DFT results

- ScYGe₂O₇ [C2]: PBEsol static dielectric constant ε_0 12.3
- CuYBaS₃ [Cmcm]: PBEsol (remark: doubtful) static dielectric constant ε_0 15.1
- Cd₃Mg₂S₂Te₃ [Imm2]: PBEsol (remark: doubtful) static dielectric constant ε_0 9.8
- BiScNa₂S₄ [P2/m]: PBEsol static dielectric constant ε_0 21.5
- PbK₂STe [P2₁/m], +1.2% [100]/[010] shear strain: r2SCAN static dielectric constant ε_0 9.3
- Cd₃Mg₂S₅ [Imm2]: PBEsol static dielectric constant ε_0 8.3
- NbSrSbO₆ [Cm], with the lattice vectors of BaNbSbO₆: PBEsol static dielectric constant ε_0 13.9
- LiNbO3-type zinc metagermanate [R3c]: r2SCAN+D3(BJ)-ATM static dielectric constant ε_0 17.7
- Ga₂Sc₂YN₅ [R3̄m]: PBEsol static dielectric constant ε_0 48.5
- In5GaP6 [C222]: PBEsol (remark: doubtful) static dielectric constant ε_0 14.2
- aluminum antimonide (AlSb), +1.5% biaxial strain in (110), no Poisson relaxation: r2SCAN static dielectric constant ε_0 11.9; vs experimental value: unstrained AlSb (F-43m): static permittivity 11 (300 K)
- HgMg₃O₄ [Cmmm]: PBEsol (remark: doubtful) static dielectric constant ε_0 20.4
- Mg2SiO4 [Fd-3m], -3.6% biaxial strain in the (001) plane: AM05 static dielectric constant ε_0 7.6; vs experimental value: unstrained Mg2SiO4 (forsterite, Pnma): static permittivity 6.2 (at 1 MHz)
- Zn₂MgS₂Se [I4̄m2]: PBEsol static dielectric constant ε_0 8.6
- 15R-zinc sulfide, uniaxially strained by +3.6% along [112̄0]: PBEsol static dielectric constant ε_0 9.1; vs experimental value: unstrained ZnS (phase not stated): static permittivity 8.37 (single crystal)
- RbAuSeS2 [C2/c]: r2SCAN static dielectric constant ε_0 7.8
- SnCdK₂O₄ [I4̄]: PBEsol static dielectric constant ε_0 11.1
- CdMgSSe [P3m1], P = 1 GPa: r2SCAN static dielectric constant ε_0 7.7
- ScFrTe₂ [P6₃/mmc]: r2SCAN+D3(BJ) static dielectric constant ε_0 14.0
- ZrSrSi₂O₇ [C2], (001)-plane biaxial strain: +2%: r2SCAN static dielectric constant ε_0 13.1
- Sr2ScBiO6 [I4/m]: PBEsol static dielectric constant ε_0 27.9
- Li2H4O2BrI [Pmm2]: PBEsol (remark: doubtful: two programs disagree under PBEsol) static dielectric constant ε_0 14.1
- TiHfMg₂O₆ [R3], uniaxially strained by +0.75% along [0001]: PBEsol static dielectric constant ε_0 22.0
- wurtzite boron phosphide: PBEsol static dielectric constant ε_0 9.4; vs experimental value: BP (F-43m): static permittivity 11